fluorite PrO2 (space group Fm-3m), at 12 GPa; PET-OMat-S (machine-learned potential); cell volume per atom 14.3 Å³/atom [experimental value: PrO2 (Fm-3m) at ambient pressure: volume 13.08 Å³/atom (diffraction)]